formula; symmetry; case; method; remark; result; experiment
Mg2La8In; C2/m; (110) facet, 10.4 Å film; r2SCAN; -; electronic density of states near the Fermi level (within about 0.2 eV) 1.317 states/eV per atom; -
K2S2O5; P21/m; -; r2SCAN; -; volume per atom 18 Å3/atom; volume 17.50 Å³/atom (diffraction)
Ti4MnAu3; P4/mmm; -; PBEsol+DMFT; -; "largest paramagnetic-state d-shell local moment at long times 0.465 μB; maximum short-time (τ = 0) d-shell moment 1.801 μB"; -
Ta3W; R-3m; V_Ta^{0} defect, 32-atom cell, W-rich; HSE06; doubtful: it includes the strain energy of another functional's geometry; formation enthalpy 3.5 eV; -
Y3PSb2; I4/mmm; (100) surface, 4.2 Å film; WC; doubtful: it includes the strain energy of another functional's geometry; specific surface energy 1.1 J/m2; -
Y2Ni2Sn; -; (010)-cut slab, about 11 Å thick, with Au for the outermost Ni; AM05; -; electronic density of states near the Fermi level (within about 0.2 eV) 0.799 states/eV per atom; -
Ga3Al2P5; C2; (100) facet, 12.9 Å film; PET-OMat-S (machine-learned potential); -; specific surface energy 1.2 J/m2; -
Ti2MoSb; P4/mmm; (110) facet, 7.2 Å film; r²SCAN+SOC; -; electronic density of states near the Fermi level (within about 0.2 eV) 0.876 states/eV per atom; -
Ba3SiS3O2; Cmm2; -; TASK; -; "threshold energy for strong absorption (10 per micrometer) 4.931 eV; reflectivity at 589 nm 9.862 %; n at 589 nm 1.916; absorption index k at 589 nm 0.000; n at 193 nm 2.290; absorption index k at 193 nm 0.557"; -
Ta4MoCr; P4/mmm; (110) facet, 11.2 Å film; HSE03; -; theoretical Eg 0.0 eV; -
Nb4Pt; C2/m; (100) facet, 19.9 Å film; SOGGA; -; electron work function 3.6 eV; -
CdHgS2; P-4m2; (100) facet, 18.6 Å film; SCAN+rVV10; -; theoretical Eg 0.8 eV; -